First-principles data

Ca2Pd3AuAl4 in P-4m2, Na(Ca) defect, 1 in 8; PET-OMat-S (machine-learned potential); substitution energy: 1.30 eV
(110) In5S7 surface in C2/m, 3.6 Å film; MS-B86bl (remark: doubtful: it includes the strain energy of another functional's geometry); surface energy: 0.19 J/m2
SrPd2Sb in Pmmn; HSE06; computed band gap: 0.00 eV
Na2SnBr4 in Cmmm, Tl(Sn) defect, 1 in 4; r2SCAN+rVV10; substitution energy: 0.50 eV
chalcopyrite zinc silicon arsenide, Se(Zn) defect, 1 in 10; r2SCAN; computed widest gap near the Fermi level: 1.163 eV; computed gap between filled and empty levels: 1.163 eV [expt.: undoped ZnSiAs2 (I-42d): band gap 1.7 eV]
Ta2RhC in R-3m, V(Rh)^0 defect, 28-atom cell, from the pure elements; r2SCAN+SOC (remark: doubtful: it includes the strain energy of another functional's geometry); formation energy: 2.97 eV
AgSO4 (silver(II) sulfate) in I-4; HSE06; density of states within about 0.2 eV of the Fermi level: 0.492 states/eV per atom
MgSn3O4 in I4mm, 2D sheet, 1 layer; rev-vdW-DF2 (remark: doubtful); electron affinity: 2.67 eV
ordered Hf1.25Zr0.75N2O in Imm2; PBEsol (remark: doubtful: it relaxed to a cell whose proportions differ from the given one's by over 8%); bulk modulus: 162 GPa
(001) NbMo surface in Fd-3m, 12.8 Å film; HISS; computed band gap: 0.00 eV
Ce2Pd2Pb in P4/mbm; HSE06; density of states within about 0.2 eV of the Fermi level: 1.052 states/eV per atom
TaV3Pd4 in I4mm; RPA@PBEsol (remark: doubtful: it includes the strain energy of another functional's geometry); energy of mixing from TaPd and VPd in the P4/nmm structure: 0.836 meV/atom
Ga4Al5InP4Sb6 in Cm; PET-OMat-S (machine-learned potential); bulk modulus: 54 GPa
thortveitite-type calcium pyroarsenate, H(O) defect (site 1 of 3), 1 in 21; HSE06; net spin moment of the cell: 1 μB; largest spin moment on one atom: 0.080 μB
MgLaCu in P-62m, neutral La-on-Cu antisite (9-fold site), 27-atom cell; r2SCAN; density of states within about 0.4 eV of the Fermi level: 0.802 states/eV per atom
NbRuGe in P-6m2, Ru(Nb)^0 defect, 36-atom cell; optB88-vdW; density of states within about 0.4 eV of the Fermi level: 0.543 states/eV per atom
CdAs2 (cadmium diarsenide) in P4_12_12; HSE06; volume: 27.6 Å³/atom
Y2ScN3 in Immm; HSE06; volume: 13.5 Å³/atom
Mo2Si3C5 in Imm2, (010) surface, 15.3 Å film; r2SCAN+SOC; work function: 5.11 eV
ScPbIO6 in P312, Cu(i)^0 defect, 27-atom cell; WC; net spin moment of the cell: 0.998 μB; largest spin moment on one atom: 0.361 μB
Ta7Ag in Im-3m; PBEsol; formation energy: 0.12 eV/atom
Fe3Pt2Ni7 in P-4m2, Co(Fe) defect (next to 8 Ni and 4 Pt), 16.7% Co; r2SCAN (remark: doubtful: the differences between the cells may be largely numerical noise or rounding); mean distance from the doped site to its 12 nearest neighbours: 2.576 Å
LiOsF6 in R-3; vdW-DF-C09 (remark: doubtful: it relaxed to a cell whose proportions differ from the given one's by over 8%); computed band gap: 0.95 eV
ordered Mg0.25Cd0.5Hg0.25Se0.25Te0.75 in P1; PBEsol (remark: doubtful: it relaxed to a cell whose proportions differ from the given one's by over 8%); volume: 32.6 Å³/atom
Hf2ZrC2N in P3m1; PBEsol; volume: 12.1 Å³/atom
Sn2GeSi4C3 in Cm; OFR2; density of states within about 0.4 eV of the Fermi level: 0.177 states/eV per atom
BaSrAu3 in Amm2; LDA (remark: doubtful: it includes the strain energy of another functional's geometry); energy of mixing from Ba2Au3 and Sr2Au3 in the Cmcm structure: 7.143 meV/atom
BaInAgSSe2 in Cmcm; PBEsol; formation energy: -0.94 eV/atom
SrMg2Cu2Sn2 in R-3m; SG4; density of states within about 0.4 eV of the Fermi level: 0.238 states/eV per atom
TiCoGe in Pnma; r2SCAN; formation energy: -0.57 eV/atom
Li4CuCl5 in R3m, V(Li)^0 defect (site 1 of 4), 40-atom cell, from the pure elements; r2SCAN; formation energy: 3.74 eV
Ta2WN3 in P3, Sb(W) defect, 1 in 6; HSE06 (remark: doubtful); substitution energy: 3.11 eV